First-principles data

Cu (space group Fm-3m) | PBEsol | V/N 11.4 Å3/atom; vs lab value: volume = 11.81 Å³/atom (diffraction)
Sr5MgO6 (space group C2/m) | r2SCAN+D3(BJ)-ATM | V/N 15.8 Å3/atom
B3 BeS, -0.5% (111) biaxial strain | G0W0+BSE | refractive index n at 589 nm with electron-hole interaction 2.420
K2FeGeTe4 (space group I-42m), +0.5% uniaxial strain along [001] | PBEsol (remark: doubtful: the gap is so narrow that the bands may be crossed or inverted) | calculated electronic band gap 0.03 eV
SrCaPt2Zn (space group Imm2) | r2SCAN+rVV10 | density of states within about 0.2 eV of the Fermi energy 0.401 states/eV per atom
CuNb₂O₆ (space group P-1) | PBEsol+DMFT (remark: not the ground state) | long-time d-shell moment in the paramagnet (maximum over sites) 0.829 Bohr magnetons | largest unscreened (instantaneous) d-shell local moment 0.935 Bohr magnetons
La₂InCuSi₂ (space group P-6m2) | PBEsol | minimum optical phonon frequency ω_min at the Γ point (imaginary modes negative) -98.97 cm⁻¹
BaOs₂O₆ (space group P-31m) | HSE06 | formation enthalpy -1.34 eV/atom
CaAl₂Se₄ (space group I422) | PBEsol | elastic constant C33 117.6 GPa | elastic constant C44 24.38 GPa | Poisson's ratio νH in the Hill approximation 0.264 | polycrystalline P-wave velocity 4.071 km s⁻¹ | polycrystalline shear wave velocity 2.307 km s⁻¹ | Debye temperature ΘD from the average sound velocity 263.7 K
TaWN₂ (space group Cmc2₁) | PET-OMat-S (machine-learned potential) | V/N 10.7 Å3/atom
VPd (space group Pmma) | r2SCAN | formation enthalpy -0.16 eV/atom
BaCdOSe (space group P63mc), -0.75% biaxial strain in the (0001) plane | SevenNet-0 (machine-learned potential) | strain energy 0.706 meV atom⁻¹ | avg. in-plane stress (+ = tension) -0.570 GPa
CO₂-I | HSE06+D3 | unit-cell edge length a 5.663 angstrom | ρ 1.609 g/cm3 | mean nearest-neighbor separation 1.162 angstrom; vs lab value: a = 5.575 Å (cubic, CO2 type, 83 K), density = 1.56 g/cm³ (solid, solid)
Pb₂ZnSnS₄ (space group Pmm2), lattice parameters set to Pb₂CdSnS₄ values | HISS | calculated min. direct gap 0.347 eV
AlInGa2O4F4 (space group Amm2) | HSE06 | formation enthalpy -2.39 eV/atom
MgPbZnSe₃ (space group P3m1) | PBEsol+D3(BJ) | formation enthalpy -0.60 eV/atom
AgMg₂BO₄ (space group I-42m) | r2SCAN | formation enthalpy -2.25 eV/atom
ZrSi2-type HfGe₂, ε_[001] = +1%, uniaxial | r2SCAN | unit-cell edge length a 3.774 angstrom | b-axis length 14.99 angstrom | c lattice constant 3.791 angstrom | ρ 10.03 g/cm3 | mean nearest-neighbor separation 2.679 angstrom | smallest first-neighbour distance of germanium 2.596 angstrom; vs lab value: HfGe2 (Cmcm): a = 3.815, b = 15.004, c = 3.78 Å (diffraction, on the paper's own axes)
FePtNi (space group I4mm), +0.8% (110) biaxial strain | PBEsol | V/N 12.5 Å3/atom
ZrCoZn (space group Imma) | PBEsol+U | density of states within about 0.2 eV of the Fermi energy 1.097 states/eV per atom
ordered Cs₀.₅K₀.₅Cl (space group R-3m), lattice parameters set to CsAgCl₂ values | HSE06 | mean nearest-neighbor separation 2.884 angstrom | average distance from the K site to its 2 nearest neighbors 2.728 angstrom
MgCu2GeSe4 (space group I-42m), -3% uniaxial strain along [001] | PET-OMat-S (machine-learned potential) (remark: without LO-TO splitting) | highest optical phonon frequency at Γ 277 cm⁻¹
ordered Cd₀.₆Zn₀.₄Te (space group R3m), ε_[11-20] = +1.5%, uniaxial | Stillinger-Weber (force field) | strain energy 1.317 meV atom⁻¹ | uniaxial stress (+ tensile, − compressive) 0.890 GPa
Fe₂CoPt₃ (space group P2/m) | PET-OMat-S (machine-learned potential) | B0 186 GPa
ZrTaNbRu₃ (space group P4mm) | HSE06 | density of states within about 0.2 eV of the Fermi energy 0.752 states/eV per atom
HfTiGe2O8 (space group Pmmm) | HSE06 | calculated electronic band gap 2.93 eV
rhombohedral LiNbO₃ (space group R3c) | SevenNet-l3i5 (machine-learned potential) | V/N 11.1 Å3/atom; vs lab value: volume = 10.62 Å³/atom (300 K, diffraction)
BaAsO₃ (space group Fm-3m) | LDA | ω_max(Γ) of the simulation cell 575.4 cm⁻¹
Cu2AlGaTe4 (space group I-4) | PBEsol+U (remark: doubtful) | electron band mass 0.21 m0
Ga₅AlP₄Sb₂ (space group Pmm2) | PBEsol | minimum optical phonon frequency ω_min at the Γ point (imaginary modes negative) 48.56 cm⁻¹ | average lattice thermal conductivity at 300 K 17.02 W/m-K | isotropic average of the lattice thermal conductivity tensor at 300 K in the absence of isotopic disorder 17.34 W/m-K
Cs₂AgTaSe₄ (space group Fddd), ε_[010] = +1%, uniaxial | rVV10 | calculated min. direct gap 2.206 eV
15R-SiC, ε_[11-20] = -1.6%, uniaxial | SevenNet-l3i5 (machine-learned potential) | V/N 10.4 Å3/atom; vs lab value: unstrained SiC (P3m1): volume = 10.33 Å³/atom (diffraction)